Within BEEF-vdW, anatase titania (I4_1/amd, No. 141) (remark: without LO-TO splitting) is found to have a highest optical phonon frequency at Γ of 591 1/cm. As measured, it has a highest zone-centre phonon of 639 cm⁻¹ (anatase, powder, Raman).